Relaxed structures from a DFT study of Be on Si's site in Si2CN4 (Aea2)

They can include metastable forms and reference structures, such as a clean host or a free molecule. Learned potentials proposed many of the starting structures, and made any amorphous part.

A periodic cell (BeC12N48Si23, charge -2), relaxed in r2SCAN with forces of up to 0.14 eV/Å left:
84
Lattice="10.9346 0 0 5.4673 -6.963 -7.2743 5.4673 6.963 -7.2743" pbc="T T T"
C 10.946 0.023 -14.287
C 16.396 0.007 -14.32
N 13.799 -1.189 -11.855
N 19.29 -1.21 -11.852
C 13.644 0.01 -11.876
C 19.134 -0.014 -11.885
N 13.493 1.202 -11.822
N 18.961 1.178 -11.849
Si 7.633 -4.132 -9.677
Si 13.143 -4.138 -9.699
Si 15.902 -2.868 -9.668
Si 10.396 -2.828 -9.698
Si 11.474 2.825 -9.712
Si 16.929 2.817 -9.694
Si 8.737 4.149 -9.699
Si 14.209 4.133 -9.701
N 10.805 -1.198 -9.466
N 16.19 -1.189 -9.456
C 10.951 -0.002 -9.478
C 16.377 -0.003 -9.467
N 11.095 1.195 -9.431
N 16.555 1.195 -9.425
N 11.622 -3.791 -8.954
N 17.092 -3.806 -8.982
N 8.892 -3.17 -8.954
N 14.347 -3.179 -8.958
N 7.515 3.177 -8.949
N 12.985 3.173 -8.946
N 10.252 3.782 -8.944
N 15.721 3.794 -8.944
Be 6.007 -4.135 -7.284
Si 11.473 -4.129 -7.272
Si 8.711 -2.847 -7.263
Si 14.246 -2.845 -7.263
Si 7.67 2.822 -7.272
Si 13.138 2.809 -7.271
Si 10.402 4.144 -7.272
Si 15.886 4.195 -7.261
N 13.724 -1.219 -7.058
C 8.252 0.014 -7.054
C 13.611 -0.022 -7.063
N 5.64 -5.764 -7.028
N 11.077 -5.761 -7.015
N 8.437 -1.172 -7.047
N 8.086 1.212 -7.004
N 13.481 1.181 -7.012
N 10.782 5.773 -7.018
N 5.331 5.756 -6.936
N 7.537 -3.769 -6.527
N 12.988 -3.81 -6.526
N 10.274 -3.152 -6.529
N 15.716 -3.128 -6.531
N 6.15 3.15 -6.535
N 11.62 3.18 -6.522
N 8.883 3.806 -6.526
N 14.357 3.772 -6.532
Si 7.651 -4.127 -4.906
Si 13.149 -4.148 -4.851
Si 4.938 -2.836 -4.9
Si 6.001 2.81 -4.858
Si 14.209 4.126 -4.857
Si 10.4 -2.824 -4.848
Si 11.469 2.832 -4.836
Si 8.732 4.16 -4.843
N 10.775 -1.193 -4.568
C 5.461 -0.006 -4.582
C 10.928 0.003 -4.613
N 5.628 1.192 -4.566
N 11.074 1.199 -4.603
N 5.289 -1.195 -4.525
N 6.158 -3.772 -4.095
N 11.627 -3.79 -4.1
N 3.424 -3.19 -4.089
N 8.894 -3.188 -4.094
N 7.517 3.172 -4.106
N 13 3.157 -4.119
N 4.791 3.783 -4.103
N 10.247 3.805 -4.108
N 8.339 -1.205 -2.163
C 2.773 0.008 -2.202
C 8.183 -0.009 -2.197
N 2.66 1.203 -2.217
N 8.01 1.183 -2.18
N 2.905 -1.194 -2.142

A periodic cell (BeC12N48Si23, atomic moments summing to 1.4 μB), relaxed in r2SCAN with forces of up to 0.25 eV/Å left:
84
Lattice="10.9346 0 0 5.4673 -6.963 -7.2743 5.4673 6.963 -7.2743" pbc="T T T"
C 10.932 0.04 -14.361
C 16.415 -0.007 -14.309
N 13.803 -1.184 -11.863
C 13.66 0.015 -11.916
C 19.133 -0.005 -11.889
N 13.517 1.211 -11.907
N 18.982 1.19 -11.879
N 19.28 -1.201 -11.837
Si 7.679 -4.156 -9.709
Si 13.121 -4.156 -9.71
Si 10.399 -2.818 -9.7
Si 15.845 -2.828 -9.706
Si 11.476 2.812 -9.692
Si 16.941 2.812 -9.691
Si 8.745 4.134 -9.69
Si 14.204 4.138 -9.696
C 10.932 -0.003 -9.456
N 10.757 -1.195 -9.442
N 16.252 -1.216 -9.416
C 16.44 -0.024 -9.437
N 11.106 1.189 -9.407
N 16.61 1.169 -9.401
N 17.105 -3.748 -8.95
N 14.344 -3.198 -8.959
N 11.613 -3.791 -8.949
N 8.879 -3.186 -8.949
N 7.518 3.173 -8.947
N 12.992 3.166 -8.943
N 10.257 3.781 -8.943
N 15.72 3.776 -8.944
Be 6.036 -4.102 -7.255
Si 11.47 -4.148 -7.27
Si 8.736 -2.817 -7.261
Si 14.224 -2.835 -7.272
Si 7.659 2.829 -7.269
Si 13.129 2.808 -7.268
Si 10.404 4.141 -7.269
Si 15.858 4.166 -7.274
N 5.731 -5.753 -7.12
N 13.87 -1.193 -7.058
N 11.117 -5.777 -7.006
N 8.464 -1.158 -7.049
C 8.209 0.018 -7.038
C 13.681 -0.004 -7.049
N 7.966 1.199 -6.973
N 13.488 1.185 -6.981
N 10.781 5.763 -7.003
N 16.138 5.809 -6.989
N 12.985 -3.776 -6.525
N 7.515 -3.707 -6.514
N 10.264 -3.175 -6.523
N 15.705 -3.214 -6.516
N 6.155 3.227 -6.519
N 11.615 3.167 -6.518
N 8.886 3.783 -6.526
N 14.35 3.781 -6.53
Si 7.657 -4.117 -4.88
Si 4.942 -2.844 -4.862
Si 5.988 2.82 -4.853
Si 14.196 4.144 -4.854
Si 8.719 4.159 -4.854
Si 13.144 -4.144 -4.85
Si 10.407 -2.828 -4.842
Si 11.461 2.814 -4.843
C 5.464 -0.008 -4.654
N 5.307 -1.203 -4.626
N 10.805 -1.203 -4.584
C 10.935 -0.005 -4.606
N 5.617 1.189 -4.627
N 11.064 1.194 -4.565
N 6.157 -3.785 -4.082
N 11.625 -3.803 -4.093
N 3.423 -3.183 -4.086
N 8.893 -3.178 -4.09
N 7.505 3.177 -4.109
N 12.988 3.164 -4.113
N 4.77 3.778 -4.097
N 10.236 3.792 -4.108
C 2.719 -0.014 -2.187
C 8.191 -0.01 -2.182
N 2.543 1.177 -2.201
N 8.011 1.181 -2.173
N 2.905 -1.204 -2.115
N 8.366 -1.202 -2.13

A periodic cell (BeC12N48Si23, charge +2), relaxed in r2SCAN with forces of up to 0.17 eV/Å left:
84
Lattice="10.9346 0 0 5.4673 -6.963 -7.2743 5.4673 6.963 -7.2743" pbc="T T T"
C 16.302 -0.02 -14.447
C 21.607 0.072 -14.327
N 13.744 1.223 -12.188
C 13.712 0.01 -12.065
N 18.793 1.145 -11.993
N 13.69 -1.182 -11.925
C 19.123 -0.013 -11.887
N 19.423 -1.174 -11.734
N 11.777 3.027 -11.139
Si 13.223 -4.228 -9.751
Si 8.862 4.088 -9.756
Si 7.64 -4.228 -9.709
Si 10.405 -2.788 -9.66
Si 15.916 -2.719 -9.704
Si 17.005 2.898 -9.682
Si 14.293 4.16 -9.556
N 16.571 1.279 -9.466
Si 11.597 2.743 -9.481
N 10.52 -1.142 -9.39
C 16.35 0.095 -9.436
N 16.093 -1.083 -9.342
C 10.914 -0.007 -9.293
N 17.09 -3.755 -9.071
N 11.295 1.122 -9.127
N 7.617 3.176 -8.967
N 8.942 -3.359 -8.909
N 14.412 -3.248 -8.935
N 10.334 3.749 -8.906
N 15.838 3.89 -8.881
N 11.831 -3.469 -8.783
N 13.122 3.144 -8.811
Be 16.366 -4.348 -7.802
Si 13.271 -2.679 -7.789
N 10.904 -5.793 -7.39
N 13.325 -1.095 -7.402
Si 8.65 -2.835 -7.313
Si 7.721 2.815 -7.287
N 15.906 -5.713 -7.202
Si 11.324 -4.211 -7.213
Si 10.445 4.128 -7.234
Si 15.973 4.229 -7.201
N 8.206 -1.246 -7.103
C 8.135 -0.034 -7.085
C 13.451 0.079 -7.122
Si 13.241 2.864 -7.13
N 8.055 1.161 -7.033
N 5.442 5.849 -6.887
N 10.749 5.77 -6.948
N 13.599 1.223 -6.794
N 12.857 -3.754 -6.52
N 6.217 3.176 -6.509
N 11.684 3.208 -6.474
N 8.929 3.757 -6.515
N 5.963 -3.458 -6.379
N 10.079 -3.282 -6.444
N 14.461 3.851 -6.448
N 7.255 -3.544 -6.268
Si 13.17 -4.144 -4.878
Si 6.041 2.746 -4.859
Si 8.739 4.159 -4.863
Si 10.432 -2.753 -4.814
N 5.457 -1.337 -4.821
N 10.721 -1.103 -4.767
C 5.576 -0.125 -4.77
Si 11.477 2.885 -4.794
Si 14.271 4.156 -4.773
Si 5.198 -3.004 -4.747
N 5.696 1.072 -4.695
Si 7.803 -4.161 -4.636
C 10.876 0.091 -4.65
N 11.002 1.281 -4.508
N 3.607 -3.335 -4.185
N 11.712 -3.65 -4.075
N 7.561 3.12 -4.111
N 13.04 3.159 -4.106
N 10.265 3.934 -4.117
N 8.979 -3.153 -3.958
N 4.853 3.698 -4.026
N 3.092 -1.226 -2.389
C 2.762 -0.067 -2.287
C 8.107 -0.037 -2.103
N 2.438 1.086 -2.146
N 7.771 1.123 -2.141
N 8.387 -1.196 -2.009

A periodic cell (BeC12N48Si23, charge -1, atomic moments summing to 0.7 μB), relaxed in r2SCAN with forces of up to 0.20 eV/Å left:
84
Lattice="10.9346 0 0 5.4673 -6.963 -7.2743 5.4673 6.963 -7.2743" pbc="T T T"
C 10.929 0.033 -14.268
C 16.407 -0.001 -14.315
N 13.8 -1.188 -11.878
C 13.653 0.01 -11.903
C 19.135 -0.008 -11.887
N 13.503 1.205 -11.865
N 18.967 1.186 -11.864
N 19.297 -1.203 -11.849
Si 7.637 -4.138 -9.675
Si 13.143 -4.14 -9.701
Si 15.902 -2.859 -9.675
Si 10.402 -2.829 -9.7
Si 11.474 2.818 -9.697
Si 16.932 2.815 -9.696
Si 8.734 4.143 -9.694
Si 14.202 4.139 -9.697
N 10.798 -1.201 -9.46
C 10.952 -0.005 -9.468
C 16.37 0.003 -9.459
N 16.19 -1.185 -9.45
N 11.106 1.191 -9.415
N 16.541 1.202 -9.411
N 11.622 -3.797 -8.956
N 17.09 -3.806 -8.978
N 8.896 -3.174 -8.952
N 14.347 -3.173 -8.965
N 7.518 3.163 -8.951
N 12.991 3.165 -8.941
N 10.255 3.787 -8.948
N 15.727 3.812 -8.948
Be 6.019 -4.113 -7.305
Si 11.468 -4.141 -7.277
Si 8.715 -2.831 -7.274
Si 14.225 -2.843 -7.281
Si 7.679 2.83 -7.275
Si 13.142 2.813 -7.265
Si 10.411 4.139 -7.274
Si 15.871 4.164 -7.268
N 5.682 -5.753 -7.006
N 11.087 -5.768 -7.008
N 8.414 -1.173 -7.035
N 13.811 -1.203 -7.048
C 8.212 0.013 -7.038
C 13.671 -0.007 -7.047
N 8.025 1.206 -6.984
N 13.521 1.191 -6.987
N 10.796 5.764 -7.012
N 5.251 5.785 -6.905
N 12.981 -3.79 -6.525
N 7.509 -3.742 -6.52
N 10.26 -3.166 -6.535
N 15.704 -3.204 -6.526
N 6.167 3.2 -6.531
N 11.624 3.169 -6.524
N 8.895 3.796 -6.526
N 14.357 3.795 -6.526
Si 7.655 -4.125 -4.883
Si 4.94 -2.85 -4.878
Si 10.4 -2.826 -4.853
Si 5.998 2.818 -4.858
Si 13.144 -4.142 -4.848
Si 11.462 2.825 -4.839
Si 14.196 4.129 -4.841
Si 8.731 4.152 -4.846
N 5.296 -1.204 -4.604
N 10.777 -1.2 -4.574
C 5.467 -0.011 -4.646
C 10.927 -0.003 -4.617
N 5.636 1.185 -4.628
N 11.073 1.193 -4.604
N 6.157 -3.787 -4.087
N 11.623 -3.794 -4.102
N 3.425 -3.182 -4.09
N 8.891 -3.178 -4.091
N 7.512 3.169 -4.105
N 12.988 3.155 -4.109
N 4.783 3.781 -4.103
N 10.245 3.805 -4.108
C 2.763 -0.001 -2.199
C 8.188 -0.007 -2.189
N 2.646 1.194 -2.216
N 8.018 1.185 -2.176
N 2.89 -1.204 -2.128
N 8.349 -1.202 -2.143

A periodic cell (BeC12N48Si23, charge +1, atomic moments summing to 2.1 μB), relaxed in r2SCAN with forces of up to 0.12 eV/Å left:
84
Lattice="10.9346 0 0 5.4673 -6.963 -7.2743 5.4673 6.963 -7.2743" pbc="T T T"
C 10.868 0.066 -14.355
C 16.415 -0.01 -14.301
C 13.677 0.012 -11.986
N 13.54 1.212 -12.011
N 13.818 -1.182 -11.911
C 19.136 -0.01 -11.886
N 18.988 1.186 -11.872
N 19.284 -1.206 -11.838
Si 7.678 -4.163 -9.711
Si 13.131 -4.158 -9.709
Si 10.41 -2.816 -9.705
Si 15.85 -2.815 -9.712
Si 11.479 2.814 -9.688
Si 16.943 2.815 -9.697
Si 8.747 4.131 -9.686
Si 14.208 4.144 -9.69
C 10.935 -0.001 -9.452
N 10.75 -1.193 -9.427
N 16.238 -1.207 -9.402
C 16.433 -0.014 -9.43
N 11.121 1.188 -9.411
N 16.606 1.176 -9.396
N 11.623 -3.783 -8.951
N 17.11 -3.732 -8.952
N 14.36 -3.206 -8.956
N 8.89 -3.202 -8.949
N 7.521 3.166 -8.948
N 12.997 3.165 -8.941
N 10.262 3.781 -8.944
N 15.726 3.781 -8.946
Si 11.481 -4.159 -7.277
Be 6.009 -4.108 -7.282
Si 8.767 -2.795 -7.283
Si 14.234 -2.846 -7.27
Si 7.658 2.832 -7.27
Si 13.134 2.807 -7.267
Si 10.409 4.139 -7.27
Si 15.857 4.172 -7.277
N 5.673 -5.727 -7.127
N 13.896 -1.197 -7.06
N 11.115 -5.78 -7.003
N 8.402 -1.18 -7.007
C 8.16 0.004 -7.014
C 13.705 -0.006 -7.046
N 7.93 1.183 -6.968
N 13.498 1.181 -6.981
N 10.777 5.761 -6.992
N 16.11 5.829 -7.01
N 12.988 -3.775 -6.521
N 7.503 -3.697 -6.513
N 10.258 -3.193 -6.523
N 15.722 -3.209 -6.509
N 6.16 3.243 -6.521
N 11.62 3.164 -6.521
N 8.894 3.766 -6.526
N 14.357 3.777 -6.524
Si 4.938 -2.832 -4.852
Si 5.994 2.826 -4.857
Si 8.729 4.142 -4.859
Si 7.663 -4.121 -4.839
Si 13.149 -4.149 -4.845
Si 10.412 -2.827 -4.839
Si 11.467 2.809 -4.844
Si 14.201 4.141 -4.846
N 5.328 -1.2 -4.611
N 10.807 -1.204 -4.595
C 5.473 -0.002 -4.644
C 10.933 -0.005 -4.608
N 5.617 1.195 -4.63
N 11.059 1.194 -4.559
N 6.16 -3.785 -4.085
N 11.625 -3.807 -4.1
N 3.424 -3.178 -4.084
N 8.894 -3.18 -4.088
N 13 3.146 -4.114
N 7.509 3.184 -4.105
N 4.781 3.783 -4.098
N 10.248 3.801 -4.111
C 2.695 -0.021 -2.163
C 8.191 -0.011 -2.18
N 2.494 1.169 -2.154
N 8.003 1.178 -2.174
N 2.901 -1.206 -2.105
N 8.375 -1.201 -2.127

A periodic cell (BeC12N48Si23, charge +3, atomic moments summing to 0.7 μB), relaxed in r2SCAN with forces of up to 0.15 eV/Å left:
84
Lattice="10.9346 0 0 5.4673 -6.963 -7.2743 5.4673 6.963 -7.2743" pbc="T T T"
C 16.308 -0.02 -14.448
C 21.564 0.08 -14.382
N 13.719 1.227 -12.218
C 13.705 0.016 -12.077
N 18.83 1.149 -11.99
N 13.703 -1.175 -11.916
C 19.139 -0.014 -11.887
N 19.43 -1.178 -11.736
N 11.759 3.029 -11.151
Si 8.865 4.084 -9.756
Si 13.231 -4.254 -9.75
Si 7.662 -4.225 -9.715
Si 10.416 -2.782 -9.659
Si 15.902 -2.718 -9.727
Si 17.006 2.897 -9.687
Si 14.286 4.149 -9.57
N 16.643 1.246 -9.461
Si 11.595 2.74 -9.491
N 10.507 -1.141 -9.377
C 16.395 0.072 -9.42
N 16.107 -1.104 -9.314
C 10.902 -0.006 -9.288
N 17.098 -3.741 -9.063
N 11.285 1.124 -9.129
N 7.608 3.192 -8.968
N 8.943 -3.362 -8.908
N 14.457 -3.313 -8.891
N 10.331 3.747 -8.911
N 15.826 3.857 -8.882
N 11.848 -3.469 -8.787
N 13.118 3.14 -8.819
Be 16.237 -4.283 -7.819
Si 13.279 -2.687 -7.785
N 10.892 -5.791 -7.379
N 13.355 -1.095 -7.449
N 15.867 -5.707 -7.275
Si 8.65 -2.824 -7.309
Si 7.726 2.824 -7.283
Si 11.323 -4.211 -7.212
Si 10.453 4.129 -7.237
Si 15.965 4.22 -7.206
N 8.196 -1.239 -7.115
C 8.131 -0.026 -7.091
C 13.463 0.074 -7.14
Si 13.236 2.853 -7.14
N 8.054 1.169 -7.042
N 10.772 5.767 -6.96
N 5.395 5.86 -6.911
N 13.599 1.215 -6.797
N 12.855 -3.753 -6.521
N 6.227 3.197 -6.504
N 11.683 3.198 -6.477
N 8.935 3.767 -6.517
N 14.457 3.839 -6.452
N 5.946 -3.437 -6.396
N 10.079 -3.275 -6.448
N 7.232 -3.537 -6.288
Si 13.17 -4.143 -4.881
Si 6.045 2.753 -4.855
Si 8.733 4.167 -4.867
Si 5.187 -2.989 -4.752
Si 10.423 -2.759 -4.814
N 5.447 -1.327 -4.822
N 10.729 -1.111 -4.753
C 5.578 -0.116 -4.776
Si 11.482 2.869 -4.804
Si 14.277 4.151 -4.779
Si 7.782 -4.162 -4.651
N 5.707 1.079 -4.705
C 10.879 0.082 -4.638
N 11.006 1.273 -4.488
N 3.594 -3.317 -4.182
N 11.701 -3.672 -4.082
N 7.566 3.128 -4.102
N 13.039 3.158 -4.105
N 10.267 3.925 -4.123
N 8.965 -3.16 -3.974
N 4.854 3.701 -4.021
N 3.096 -1.217 -2.351
C 2.742 -0.067 -2.266
C 8.101 -0.055 -2.104
N 2.405 1.087 -2.129
N 7.739 1.099 -2.146
N 8.41 -1.205 -2.004

A periodic cell (BeC12N48Si23, charge +2), relaxed in r2SCAN with forces of up to 0.19 eV/Å left:
84
Lattice="10.9346 0 0 5.4673 -6.963 -7.2743 5.4673 6.963 -7.2743" pbc="T T T"
C 16.293 -0.015 -14.248
N 18.814 1.201 -11.857
N 13.88 -1.249 -11.769
C 13.685 -0.057 -11.802
C 19.235 0.082 -11.835
N 13.506 1.133 -11.758
N 19.678 -1.045 -11.742
Si 13.05 -4.176 -9.669
Si 11.455 2.804 -9.688
Si 16.9 2.855 -9.699
Si 8.729 4.074 -9.735
Si 14.175 4.181 -9.686
Si 10.493 -2.778 -9.61
Si 15.589 -2.671 -9.55
N 11.097 -1.243 -9.598
C 11.091 -0.03 -9.521
N 16.562 1.192 -9.495
C 16.443 0.004 -9.434
N 11.12 1.162 -9.402
N 16.34 -1.21 -9.327
N 14.001 -2.887 -8.995
N 11.534 -3.936 -8.905
N 8.943 -3.14 -8.936
N 7.478 3.19 -8.93
N 12.929 3.25 -8.92
N 10.204 3.726 -8.935
N 15.677 3.78 -8.927
N 16.288 -3.438 -7.849
N 6.052 -5.979 -7.725
Be 6.541 -4.566 -7.381
C 5.718 6.848 -7.371
Si 13.835 -2.613 -7.324
Si 15.862 4.171 -7.267
Si 11.38 -4.213 -7.211
Si 8.724 -2.84 -7.244
Si 7.617 2.786 -7.244
Si 13.076 2.94 -7.235
Si 10.327 4.119 -7.244
N 8.302 -1.22 -7.057
C 8.139 -0.029 -7.053
N 10.647 5.766 -7.085
N 7.96 1.164 -6.996
N 13.557 1.329 -6.982
N 5.402 5.743 -6.965
N 15.565 -3.107 -6.851
C 13.551 0.136 -6.921
N 11.001 -5.792 -6.807
N 13.57 -1.074 -6.78
N 7.634 -3.886 -6.498
N 12.926 -3.793 -6.523
N 10.274 -3.102 -6.514
N 6.067 3.114 -6.492
N 8.838 3.73 -6.454
N 14.309 3.927 -6.53
N 11.569 3.233 -6.434
N 5.407 -1.33 -5.059
Si 7.718 -4.207 -4.85
Si 4.99 -2.943 -4.934
Si 14.165 4.314 -4.891
Si 13.081 -4.119 -4.847
Si 10.358 -2.752 -4.83
C 5.5 -0.144 -4.844
Si 5.923 2.673 -4.843
Si 8.667 4.079 -4.775
Si 11.45 2.846 -4.736
N 5.592 1.032 -4.596
N 10.626 -1.114 -4.537
C 10.961 0.041 -4.536
N 11.318 1.194 -4.482
N 3.468 -3.234 -4.173
N 6.154 -3.868 -4.123
N 11.611 -3.69 -4.081
N 8.867 -3.183 -4.069
N 7.39 3.126 -4.073
N 12.964 3.351 -4.098
N 4.565 3.484 -3.94
N 10.165 3.676 -3.892
Si 3.096 2.742 -2.932
C 2.978 -0.044 -2.45
N 3.012 1.167 -2.517
N 2.924 -1.231 -2.326
N 8.364 -1.136 -2.159
C 8.291 0.064 -2.139
N 8.238 1.278 -2.061

A periodic cell (BeC24N96Si47, charge -2), relaxed in r2SCAN:
168
Lattice="0 -13.9259 0 0 0 -14.5487 10.9346 -6.963 -7.2743" pbc="T T T"
N 10.801 -8.17 -21.458
N 10.243 -17.061 -21.078
Si 7.678 -18.071 -19.403
Si 10.402 -16.761 -19.449
Si 8.741 -9.783 -19.412
C 8.188 -6.971 -19.157
N 10.747 -15.125 -19.055
C 10.92 -13.937 -19.113
N 8.339 -8.168 -19.12
N 8.016 -5.78 -19.118
N 7.523 -10.756 -18.652
N 8.885 -17.116 -18.637
N 10.248 -10.146 -18.649
Si 8.737 -16.753 -16.976
Si 7.674 -11.109 -16.977
Si 4.928 -9.792 -16.967
Si 10.406 -9.78 -16.981
Si 5.995 -4.146 -16.972
N 8.359 -15.125 -16.691
C 8.208 -13.93 -16.73
N 8.056 -12.733 -16.703
N 5.339 -8.165 -16.726
N 10.78 -8.156 -16.704
C 5.481 -6.97 -16.743
N 5.631 -5.772 -16.704
N 7.506 -17.707 -16.217
N 10.244 -17.112 -16.212
N 6.163 -10.753 -16.226
N 3.428 -10.138 -16.227
N 8.892 -10.14 -16.225
N 4.774 -3.182 -16.223
Be 0.531 -11.105 -14.557
Si 7.659 -18.064 -14.544
Si 10.397 -16.755 -14.541
Si 4.923 -16.74 -14.548
Si 5.999 -11.096 -14.547
Si 3.232 -9.813 -14.537
Si 8.737 -9.783 -14.55
Si 2.194 -4.152 -14.545
N 5.322 -15.119 -14.287
N 10.767 -15.121 -14.283
C 0.005 -13.9 -14.277
C 5.477 -13.923 -14.315
C 10.926 -13.928 -14.313
N 0.158 -12.726 -14.303
N 5.644 -12.73 -14.283
N 8.361 -8.156 -14.284
N 2.97 -8.139 -14.319
C 2.781 -6.955 -14.328
C 8.198 -6.962 -14.312
N 2.62 -5.755 -14.28
N 8.036 -5.768 -14.281
N 6.142 -17.712 -13.799
N 8.879 -17.104 -13.794
N 7.525 -10.75 -13.801
N 2.058 -10.737 -13.804
N 4.802 -10.122 -13.807
N 10.251 -10.137 -13.796
N 0.675 -3.82 -13.806
N 3.408 -3.159 -13.801
Si 2.174 -11.094 -12.184
Si 8.732 -16.747 -12.111
Si 7.671 -11.101 -12.122
Si 4.922 -9.788 -12.13
Si 10.407 -9.78 -12.116
Si 0.525 -4.164 -12.132
Si 5.987 -4.143 -12.121
Si 3.248 -2.798 -12.125
N 8.333 -15.119 -11.874
C 2.713 -13.913 -11.864
C 8.189 -13.924 -11.892
N 8.04 -12.727 -11.857
N 10.779 -8.156 -11.862
C 5.455 -6.964 -11.881
N 5.609 -5.767 -11.856
N 2.884 -15.112 -11.829
N 2.556 -12.724 -11.815
N 5.304 -8.159 -11.843
N 0.154 -5.774 -11.815
N 7.501 -17.71 -11.376
N 10.241 -17.092 -11.376
N 0.686 -10.735 -11.368
N 6.158 -10.742 -11.374
N 3.423 -10.157 -11.368
N 8.891 -10.139 -11.372
N 2.042 -3.788 -11.378
N 4.768 -3.174 -11.376
Si 7.668 -18.058 -9.692
Si 10.43 -16.795 -9.659
Si 4.926 -16.745 -9.701
Si 0.534 -11.097 -9.713
Si 6.002 -11.102 -9.7
Si 3.263 -9.796 -9.707
Si 8.739 -9.777 -9.69
Si 2.197 -4.149 -9.706
N 10.717 -15.118 -9.457
C 0.004 -13.922 -9.462
C 5.455 -13.923 -9.467
C 10.901 -13.932 -9.467
C 2.733 -6.97 -9.463
C 8.176 -6.963 -9.47
N 7.996 -5.774 -9.453
N 5.29 -15.116 -9.434
N 0.16 -12.729 -9.422
N 5.617 -12.729 -9.441
N 2.893 -8.163 -9.43
N 8.334 -8.159 -9.442
N 2.575 -5.773 -9.429
N 6.14 -17.709 -8.953
N 8.872 -17.102 -8.957
N 7.517 -10.752 -8.953
N 2.043 -10.747 -8.94
N 4.781 -10.141 -8.948
N 10.249 -10.126 -8.946
N 0.686 -3.786 -8.948
N 3.411 -3.179 -8.949
Si 8.773 -16.768 -7.262
Si 2.196 -11.101 -7.267
Si 7.679 -11.122 -7.274
Si 4.938 -9.783 -7.274
Si 10.422 -9.725 -7.259
Si 0.53 -4.144 -7.274
Si 6 -4.137 -7.274
Si 3.26 -2.822 -7.273
N 8.249 -15.145 -7.06
C 8.143 -13.949 -7.065
N 2.878 -15.123 -7.007
C 2.724 -13.927 -7.037
N 2.571 -12.733 -7.009
N 8.013 -12.746 -7.014
N 5.301 -8.153 -7.013
C 5.451 -6.957 -7.044
N 0.15 -5.769 -7.009
N 5.594 -5.761 -7.016
N 7.504 -17.724 -6.525
N 0.684 -10.745 -6.515
N 6.158 -10.744 -6.526
N 8.89 -10.156 -6.529
N 3.425 -10.143 -6.525
N 2.043 -3.789 -6.522
N 4.773 -3.175 -6.523
Si 6.007 -11.105 -4.851
Si 4.934 -16.75 -4.846
Si 0.536 -11.092 -4.825
Si 3.27 -9.797 -4.843
Si 2.199 -4.147 -4.841
N 5.304 -15.121 -4.585
C 0 -13.922 -4.618
C 5.467 -13.927 -4.617
N 0.153 -12.729 -4.603
N 5.629 -12.733 -4.589
N 2.906 -8.16 -4.593
C 2.741 -6.968 -4.618
N 2.579 -5.772 -4.59
N 6.152 -17.714 -4.098
N 2.063 -10.76 -4.11
N 4.793 -10.139 -4.103
N 0.685 -3.79 -4.096
N 3.418 -3.178 -4.098
Si 2.161 -11.095 -2.393
Si 0.519 -4.152 -2.41
Si 3.253 -2.809 -2.418
C 2.759 -13.917 -2.204
N 2.65 -12.723 -2.221
N 0.14 -5.769 -2.158
N 2.894 -15.121 -2.15
N 0.684 -10.772 -1.699
N 2.043 -3.79 -1.677
